Calculated properties

| formula | space group | case | method | remark | result | lab value |
|---|---|---|---|---|---|---|
| monoclinic Rb4IrO4 | C2/m | cell parameters taken from Cs4IrO4 | vdW-DF-C09 | - | net magnetic moment 0.3 μB per atom | - |
| hexagonal Mg3Cu2Ag3 | P-62m | cell parameters taken from Mg3Pd2Ag3 | TPSS | - | density of states within about 0.2 eV of the Fermi level 0.325 states/eV per atom | - |
| tetragonal Pt2CoIn | P4/mmm | cell parameters taken from Pt2AuIn | PET-OMat-S (machine-learned potential) | - | lowest optical phonon at the zone centre (negative if imaginary) 59.76 cm⁻¹ | - |
| B19 TiAu | - | biaxial ε_∥ = -3%, (100) plane | HSE06 | - | net magnetic moment 0.6 μB per atom | - |
| monoclinic In2AlGaPAs3 | Cm | - | LDA | - | computed band gap 0.5 eV | - |
| cubic LiTiPtAl | F-43m | - | MS-B86bl | - | volume 14 Å³ per atom | - |
| Cs2MgI3Br | Immm | - | r2SCAN | - | mean distance from I to its nearest neighbour 2.941 Å | - |
| SrCaPb2TeSe3 | Pm | - | PET-OMat-S (machine-learned potential) | - | shear modulus (Hill average) 24.21 GPa; Young's modulus (Hill average) 60.86 GPa; highest zone-centre vibration of the computed cell 175.9 cm⁻¹; Poisson's ratio (Hill average) 0.257; longitudinal speed of sound in a polycrystal 3.504 km/s; transverse speed of sound in a polycrystal 2.005 km/s | - |
| cubic Ba2AlTaO6 | Fm-3m | cell parameters taken from Sr2AlTaO6 | r2SCAN | - | mean distance to the nearest neighbour 2.089 Å; mean distance from the Ba site to its 12 nearest neighbours 2.753 Å | - |
| ReRhCoSi | F-43m | on the lattice of MnRhCoSi | PBEsol | - | net magnetic moment 0.3 μB per atom | - |
| tetragonal Li2RaPbSe4 | I-42m | cell parameters taken from Li2RaGeSe4 | r2SCAN | - | computed smallest direct gap 1.016 eV | - |
| rhombohedral KLaS2 | R-3m | -3% uniaxial strain parallel to [1-100] | SOGGA | - | energy relative to the unstrained cell 5.397 meV/atom; uniaxial stress, positive in tension -1.973 GPa | - |
| tetragonal TiCoAl | I4mm | - | PBEsol | - | formation energy -0.5 eV per atom | - |
| tetragonal YB2 | I4/mmm | - | HSE06 | - | volume 16 Å³ per atom | YB2 (P6/mmm): volume 11.98 Å³/atom (diffraction) |
| tetragonal VTa3 | P4/mmm | - | PBEsol | - | density of states within about 0.2 eV of the Fermi level 1.535 states/eV per atom; mean Fermi velocity 4.381 10⁵ m/s; Drude plasma energy (mean over directions) 8.307 eV; Drude plasma energy (in the basal plane) 8.300 eV; Drude plasma energy (along c) 8.321 eV; resistivity times mean free path, ρλ (mean over directions) 4.078 10⁻¹⁶ Ω m² | - |
| orthorhombic Sb2Se3 | Pnma | -2% uniaxial strain parallel to [001] | HSE06+D3 | - | computed band gap 1.3 eV | unstrained Sb2Se3 (orthorhombic, Pnma): band gap 1.2 eV (0 K, approximate) |
| rhombohedral PbHfO3 | R3c | - | vdW-DF-C09 | - | volume 14 Å³ per atom | PbHfO3 (Pbam): volume 14.12 Å³/atom (diffraction) |
| Y6Al2C | Fm-3m | - | HSE06 | - | density of states within about 0.2 eV of the Fermi level 0.610 states/eV per atom | - |
| MgZn3O4 | Pm | - | MACE-MPA-0 (machine-learned potential) | - | volume 12 Å³ per atom | - |
| scheelite-type ScVO4 | - | biaxial ε_∥ = -0.75%, (001) plane | r2SCAN | - | lowest optical phonon at the zone centre (negative if imaginary) 182.0 cm⁻¹; mean electronic relative permittivity 5.524; long-wavelength refractive index (mean over directions) 2.350; birefringence (extraordinary less ordinary index) -0.166 | - |
| tetragonal GaAl2As3 | I-4m2 | - | HSE06 | - | computed smallest direct gap 2.124 eV | - |
| cubic Au3Cd | Pm-3m | - | optB88-vdW | doubtful | mean Fermi velocity 11.29 10⁵ m/s | - |
| trigonal TiVCSi | P-3m1 | - | optB88-vdW | - | density of states within about 0.2 eV of the Fermi level 0.451 states/eV per atom | - |
| WCu5 | R32 | on the lattice of WPt5 | vdW-DF-cx | doubtful: the cells may be in different spin or electronic states, so their differences needn't come from the stated change | density of states within about 0.2 eV of the Fermi level 1.052 states/eV per atom | - |
| monoclinic HfZrSnS6 | Cm | - | evGW0@PBEsol | - | computed smallest direct gap 2.274 eV | - |
| PtNiAl2 | P4/mmm | - | PBEsol+DMFT | - | computed band gap 0.0 eV | - |
| orthorhombic CdLiVO4 | Cmcm | external pressure of 5 GPa | PBEsol | without LO-TO splitting | highest zone-center phonon frequency 875 cm⁻¹ | - |
| rhombohedral CaSnSe2 | R-3m | - | BEEF-vdW | - | hole mass (harmonic mean over directions) 0.287 m_e; shear modulus (Hill average) 27.15 GPa; Young's modulus (Hill average) 67.73 GPa; elastic constant C11 77.17 GPa; elastic constant C12 23.41 GPa | - |
| orthorhombic FeAl | Imma | - | r2SCAN | - | density of states within about 0.2 eV of the Fermi level 0.550 states/eV per atom; mean Fermi velocity 3.984 10⁵ m/s; spin polarisation near the Fermi level -52.25 %; largest spin moment on one atom 2.416 μB | FeAl (Pm-3m): ordered moment 0 μB (for Fe) |
| rhombohedral RhPt | R-3m | - | OFR2 | - | formation energy 0.0 eV per atom | - |
| monoclinic Zr2TiPtSi4 | Pm | - | PET-OMat-S (machine-learned potential) | - | formation energy -0.7 eV per atom | - |
| antifluorite Na2Se | Fm-3m | - | PBEsol | - | Poisson's ratio (Hill average) 0.248; longitudinal speed of sound in a polycrystal 4.121 km/s; transverse speed of sound in a polycrystal 2.384 km/s; elastic Debye temperature 266.1 K | - |